First-principles data

crystal; space group; case; functional; remark; result; measured
BaSrCdMoO6; P21; -; r2SCAN+rVV10; -; "volumetric mass density 6.30 g/cc; formation energy with respect to competing phases 11 meV per atom; cohesive energy of the solid 5.41 eV per atom"; -
GaCd₂AgS₄; Pmn2₁; -; r2SCAN; -; cell volume per atom 23.4 Å³/atom; volume = 23.30 Å³/atom (293 K, diffraction)
Ni₂Sc₃Y₃; Pmc2₁; -; r2SCAN; -; incompressibility 58 GPa; -
PrLaF₆; P321; -; r2SCAN+rVV10; -; cell volume per atom 13.3 Å³/atom; -
WTaB₂; Pmc2₁; -; r2SCAN; -; formation energy per atom -0.63 eV per atom; -
BaWS4; Pnna; -; DD-RSH-CAM with spin-orbit coupling; -; computed lowest direct band-to-band transition energy minus band gap in DD-RSH-CAM 0.00 eV; -
WMg₃O₆(001); I4/mmm; -; r2SCAN+rVV10; -; "semi-local DFT ionization potential (IP) 8.27 eV; semi-local DFT electron affinity (EA) 7.75 eV"; -
Mn₂SiO₅; Pnnm; -; r2SCAN; -; "maximum local magnetic moment 3.21 Bohr magnetons; spontaneous magnetization 0.00 T; energy change from FM to the most stable non-FM ordering -51 meV per magnetic atom"; -
W₂PbCaO₈; I4̄; -; r2SCAN; -; "stabilisation energy of the self-trapped hole relative to the delocalised hole 0.33 eV; energy of the self-trapped hole level above the valence band maximum 1.10 eV"; -
ReW₂CsTe₃(102̄); P2₁/m; -; r2SCAN+rVV10; -; specific surface energy 0.33 J m⁻²; -
SrZrO3; Pnma; -; HSE06; -; "computed Eg^dir 5.34 eV; computed band gap in the presence of spin-orbit coupling 5.31 eV"; -
Sc2ZrPb3B4; P-6m2; -; r2SCAN; -; cell volume per atom 16.7 Å³/atom; -
BiPtSr₂; Fm3̄m; -; r2SCAN+rVV10; -; cell volume per atom 28.9 Å³/atom; -
Ta₄Ba₅O₁₄; C2/m; -; r2SCAN; -; "G 55 GPa; Young's modulus 145 GPa"; -
Pt₆SrNa₂CsB₂; P6/mmm; -; r2SCAN; -; "volumetric mass density 10.83 g/cc; cohesive energy of the solid 4.78 eV per atom; density of states at the Fermi level 0.28 per eV per atom"; -
Pt₂UBa; Pmmn; -; r2SCAN; -; cell volume per atom 26.5 Å³/atom; -
NiLu; I4₁/amd; -; r2SCAN; -; cell volume per atom 18.5 Å³/atom; -
Mg15Hf16OsN32; P-4m2; temperature: 300, carriers: holes, doping: 19; r2SCAN; -; "ratio of the maximum p-type power factor along the best axis to the worst-axis power factor at the same carrier concentration (AMSET, 300 K) 1.8; figure of merit zT at 300 K and optimal hole doping, using an assumed value of κl 0.31; deformation potential constant for holes 3.1 eV; clamped-ion permittivity ε∞ used for AMSET transport calculations 8.2; static dielectric constant used in AMSET 42.2"; -
Ge₂S₃; P3̄1m; -; DD-r2SCANH with spin-orbit coupling; -; computed electronic band gap 3.42 eV; -
ordered Cd₀.₇₅Zn₀.₂₅O; P4̄3m; ion: O, by: vacancy, directions: 3; a learned potential (on structures that it relaxed and DFT didn't); -; O vacancy migration barrier for 3D diffusion (machine-learning potential) 0.96 eV; -
K2MgNiCu3F2; P4/nmm; -; r2SCAN; -; formation energy per atom -1.24 eV per atom; -
Na3PtAg2Sn3; P-62m; -; r2SCAN; -; formation energy per atom -0.28 eV per atom; -
GeO₂; I4/m; -; r2SCAN; -; "G 103 GPa; Young's modulus 264 GPa"; GeO2 (amorphous, vitreous): shear modulus = 18.9 GPa (77 K), Young's modulus = 43.3 GPa (298 K)
antifluorite Na₂O(331); -; -; r2SCAN; -; specific surface energy 0.59 J m⁻²; -
In₁₉As₁₄Te₇; P31m; -; r2SCAN+rVV10; -; formation energy with respect to competing phases 39 meV per atom; -
MgZr; P4/nmm; -; r2SCAN; -; formation energy per atom -0.02 eV per atom; -
NdYB2N4; P1; -; r2SCAN; 4f moments left out; magnetization M 0.00 μ_B/atom; -
Sr6PbGeO2; R32; -; r2SCAN; -; formation energy per atom -1.63 eV per atom; -
SnOF₂; C2/c; -; r2SCAN+rVV10; -; cell volume per atom 13.1 Å³/atom; -
GaMo₂WB₃; Cmcm; -; r2SCAN; -; "volumetric mass density 10.44 g/cc; formation energy with respect to competing phases 29 meV per atom; cohesive energy of the solid 6.19 eV per atom; density of states at the Fermi level 0.31 per eV per atom"; -
Ir₅B₂P; I4/mcm; -; r2SCAN; -; cell volume per atom 12.7 Å³/atom; -
ordered BeGe₀.₅Si₀.₅N₂(102); I4̄2m; -; r2SCAN; -; specific surface energy 2.51 J m⁻²; -